DFT results

A (1 0 0) slab of LaPd2Sb2 (P4/nmm, tetragonal) (9.2 Å film) was studied in DFT-LDA, where its vacuum work function equals 4.4 eV. A (1 1 0) slab of HfTiN2 (P4/mmm, tetragonal) (8.8 Å film) was studied in GGA-PBE, where its density of electronic states g(E) within roughly 0.2 eV on either side of the Fermi level equals 0.454 states/eV per atom. A Si atom occupying an Al lattice site in CsAlO2 (cesium aluminate) (I4_1/amd, tetragonal) (under -1% of biaxial strain in the (001) plane, 1 in 8) was studied in GGA-PBE (remark: doubtful), where its total magnetization of the cell equals 0.000 Bohr magnetons and its maximum site-projected spin moment equals 0.000 Bohr magnetons. A Cl atom occupying a Te lattice site (site 1 of 4) in NbWSe2Te2 (P3m1, trigonal) (1 in 12) was studied in GGA-PBE (remark: doubtful: the average over energy may be far from the value at the Fermi level itself, and can even change the other way), where its density of electronic states g(E) within roughly 0.4 eV on either side of the Fermi level equals 0.487 states/eV per atom. A neutral vacancy on the Zn sublattice in B3 zinc(II) oxide (32-atom cell, O-rich) was studied in GGA-PBE, where its formation enthalpy equals 2.4 eV. Within r2SCAN+D3(BJ), bismuthinite (Bi2S3) (Pnma) is found to have an average electron effective mass of 0.40 m0. Experiment gives Bi2S3 (Pnma) an electron mass of 0.76 m_e (polycrystal, 3.4e+19 carriers per cm³, 295 K). CdSO4 (cadmium sulphate) (Cmcm, orthorhombic) was studied in HSE06@PBE, where its calculated energy band gap equals 5.2 eV. The (11-20) surface of Ge3SSeTe (P3m1) (7.9 Å film) was studied in HSE06 hybrid DFT, where its ionization energy equals 5.0 eV. A Na atom occupying a Ca lattice site in CaMgC2N4 (C2/m, monoclinic) (1 in 4) was studied in HSEsol (remark: doubtful), where its total magnetization of the cell equals 0.000 Bohr magnetons and its maximum site-projected spin moment equals 0.000 Bohr magnetons. A (10-10) slab of In6PN5 (P31m, trigonal) (5.5 Å film) was studied in GGA-PBEsol, where its ⟨dNN⟩ equals 2.119 Å, its film thickness t from the outermost nuclear positions equals 3.798 Å and its shortest interatomic distance equals 2.052 Å. Within MACE-MPA-0 (machine-learned potential), Li4Mg4AsP3 (P-43m, cubic) is found to have an enthalpy of formation of -0.8 eV/atom. Within r2SCAN+rVV10, Sb4SeS3I4 (Pm) (remark: doubtful: it includes the strain energy of another functional's geometry) is found to have an enthalpy of mixing ΔH_mix from the Pnma end members SbSeI and SbSI of 1.904 meV per atom. Within BLYP, the (11-20) surface of TaNbC2 (P-6m2) (7.4 Å film) is found to have a density of electronic states g(E) within roughly 0.2 eV on either side of the Fermi level of 0.528 states/eV per atom. Within GGA-PBE, a neutral vacancy on the Zn sublattice in Ag6ZnIn (P4/mmm, tetragonal) (32-atom cell) is found to have a density of electronic states g(E) within roughly 0.4 eV on either side of the Fermi level of 0.311 states/eV per atom. A 2D sheet of WMoS4 (Pmma, orthorhombic) (2 layers) was studied in HSE06@PBE, where its electron affinity χ equals 3.8 eV. Sn2NBr (Pmn2_1, orthorhombic) was studied in SCAN (remark: doubtful: it includes the strain energy of another functional's geometry), where its enthalpy of formation equals -0.2 eV/atom.